Calculated properties

Crystal	Symmetry	Case	Method	Remark	Result	observed
Ga4PBi2Sb	I-42m	ε_[001] = +4.5%, uniaxial	DFT-PBEsol	-	mean atomic volume 28.0 A^3/atom	-
V3SeI7	P6_3mc	under an applied pressure of 2 GPa	PBE+D3(BJ)	-	mean atomic volume 26.2 A^3/atom	-
FeMnPtNi	Pmmm	+1% biaxial strain in the (001) plane	DFT-PBEsol	-	mean atomic volume 12.4 A^3/atom	-
Na3CaBiSe4	P-43m	-	DFT-PBEsol	doubtful	lowest zone-center optical phonon frequency (negative if imaginary) 38.23 cm⁻¹	-
SbTaCl8	Cmmm	under an applied pressure of 0.5 GPa	optB88-vdW	-	mean atomic volume 26.6 A^3/atom	-
Mn5Co3	Im-3m	-	DFT-PBEsol	doubtful	density ρ 8.403 g cm⁻³; mean NN distance 2.438 Å; lattice parameter a 5.630 Å; mean distance between the manganese site and the 8 closest atoms 2.438 Å	-
AlInGa2O6	P-3m1	biaxially strained by -0.5% in the (0001) plane	DFT-PBEsol	doubtful	orientationally averaged effective hole mass (harmonic average) 1.605 m0	-
ScTaO4	Cmc2_1	-	DFT-PBEsol	-	computed E_g^dir 3.387 eV	-
4H-SiC	P6_3mc	-	WC	-	mean atomic volume 10.5 A^3/atom	SiC (24-layer polytype, R3m): volume = 10.37 Å³/atom (diffraction)
WC-type HfS	P-6m2	-	AM05	-	mean density of states in a window of roughly ±0.2 eV centred on E_F 0.071 states/eV per atom	-
Hg2SSe	R-3m	-	DFT (LDA)	-	formation enthalpy -0.13 eV per atom	-
TaWS4	-	2D sheet, uniaxial ΔL/L_0 = +0.75% along the in-plane direction orthogonal to a shortest lattice vector	DFT-PBEsol	-	mean density of states in a window of roughly ±0.2 eV centred on E_F 0.405 states/eV per atom; energy relative to the unstrained structure 0.602 meV atom⁻¹; uniaxial stress as force per unit width (positive for tension) 0.936 N/m	-
AlGa3O6	R3	+2% biaxial strain in the (0001) plane	PBE+D3	-	conduction-band effective mass 0.25 m0	-
SrMgSi	P4/nmm	-	DFT-r2SCAN	-	mean density of states in a window of roughly ±0.2 eV centred on E_F 0.055 states/eV per atom; arithmetic mean of the Voigt and Reuss shear moduli 34.48 GPa; Hill-averaged Young's modulus 82.62 GPa; C11 100.8 GPa; C12 12.02 GPa; C13 28.66 GPa	-
GaN	-	biaxially strained by +2% in the (0001) plane	revPBE+D3(BJ)	-	mean atomic volume 11.9 A^3/atom	unstrained GaN (P63mc): volume = 11.52 Å³/atom (diffraction)
ZrTiO4	Pmma	-1.5% biaxial strain in the (001) plane	DFT-PBE	-	energy relative to the unstrained structure 4.607 meV atom⁻¹; average in-plane normal stress (+ tensile, − compressive) -3.751 GPa	-